DFT-HSE06 run on ordered SnS₁.₂₅Se₀.₇₅ [R3m], neutral Se-on-S antisite (Se_S) (site 1 of 3), 24-site supercell finished: calculated widest gap near the Fermi level = 1.370 eV, calculated gap between filled and empty levels = 1.370 eV [expt.: undoped SnS1.25Se0.75 (alloy, P-3m1): optical gap = 1.71 eV (300 K, piezoreflectance)]
MACE-MPA-0 (machine-learned potential) run on PdNiSi₂ [P2₁/m], (010) face, 5.1 Å thick layer finished: surface energy = 1.5 J/m²
DFT-PBEsol run on TaMoC₂ [P6̄m2] finished: lattice constant a = 2.954 Å, lattice constant c = 5.679 Å, density = 11.65 g/cm³, mean distance to the nearest neighbour = 2.201 Å, shortest distance between two atoms = 2.182 Å
DFT (LDA) run on InAl₂P₃ [P3m1], Si replacing Al (Si_Al) (site 2 of 2), 1/8 substitution (remark: doubtful: the moment doesn't fit the electron count, so bands are partly filled on this k-mesh) finished: net spin moment of the cell = 0.524 μB, largest spin moment on one atom = 0.149 μB
DFT-r2SCAN run on PtSn₄ [Ccce], (001) face, 9.6 Å thick layer finished: surface energy = 0.6 J/m²
PET-OMat-S (machine-learned potential) run on HfZr₂TiN₄ [Pmm2], neutral missing N atom (v_N) (site 3 of 4), 32-atom host supercell, chemical potentials taken from the elemental phases finished: formation energy = 3.2 eV
DFT-PBE run on YAlTaNbO8 [P2] finished: density = 6.092 g/cm³, mean distance to the nearest neighbour = 1.941 Å, lattice constant a = 4.825 Å, lattice constant b = 5.730 Å, lattice constant c = 5.106 Å, β of the conventional cell = 91.10 °
DFT-PBE run on Ti₄HfRuC₂N₄ [C2] (remark: doubtful) finished: density of states within about 0.4 eV of the Fermi level = 0.524 states/eV per atom
DFT (LDA) run on ThCu2Si2 [I4/mmm] finished: density of states within about 0.2 eV of the Fermi level = 0.302 states/eV per atom
DFT-PBE run on RhCo [Amm2], (010) surface, 7.4 Å film finished: work function = 4.8 eV
PET-MAD-S 1.6 (machine-learned potential) run on Ge₂Si₂C [R3m] finished: formation energy = 0.4 eV per atom
HSE03 run on NaCl-type silver chloride, (001) face, 8.2 Å thick layer finished: electron affinity = 3.8 eV [expt.: AgCl (Fm-3m): electron affinity = 3 eV]
rVV10 run on NbWTe₄ [Cm], 2D form, 2 monolayers finished: mean distance to the nearest neighbour = 2.778 Å, height between the outermost atoms = 10.88 Å, mean spacing of the layers = 7.019 Å
PBE+D3(BJ) run on Bi₃SbTe₆ [Cm] finished: lattice constant a = 7.549 Å, lattice constant b = 4.358 Å, lattice constant c = 20.26 Å
DFT-PBE run on In3P2As [Cm] finished: formation energy = -0.3 eV per atom
DFT-r2SCAN run on ordered W₀.₅Mo₀.₅Te₂ [Cm], 2D form, thickness 1 layer (remark: doubtful: it includes the strain energy of another functional's geometry) finished: formation energy = -0.2 eV per atom
DFT-PBEsol run on tungsten (W), (111) face, 10.9 Å thick layer finished: work function = 4.2 eV [expt.: work function = 4.6 eV ((111) face, clean substrate before CO adsorption)]
DFT-r2SCAN run on aluminum monosulfide (AlS), 2D form finished: electron affinity = 3.9 eV
r2SCAN+rVV10 run on GST124 (GeSb₂Te₄) [R3m], 2D form, thickness 1 layer finished: calculated smallest direct gap = 0.615 eV
HSE06@PBE run on In2TeS [Pmn21] finished: calculated band gap = 0.7 eV
AM05 run on hexagonal GST-147, neutral Te-on-Sb antisite (Te_Sb) (site 2 of 2), 36-atom host supercell, chemical potentials taken from the elemental phases (remark: doubtful: it includes the strain energy of another functional's geometry) finished: formation energy = 1.0 eV
DFT-PBEsol run on Ag₃In [Cmmm], neutral missing Ag atom (v_Ag) (site 1 of 2), 32-atom supercell at +0.5% (110) epitaxial strain finished: density of states within about 0.4 eV of the Fermi level = 0.313 states/eV per atom
WC run on MgCu2-type CaAl₂, Sn replacing Al (Sn_Al), 1/16 substitution finished: density of states within about 0.4 eV of the Fermi level = 0.491 states/eV per atom
MS2 run on Hf5CN4 [Immm], Cl substituting for N (site 2 of 2), 25% Cl finished: density of states within about 0.4 eV of the Fermi level = 0.389 states/eV per atom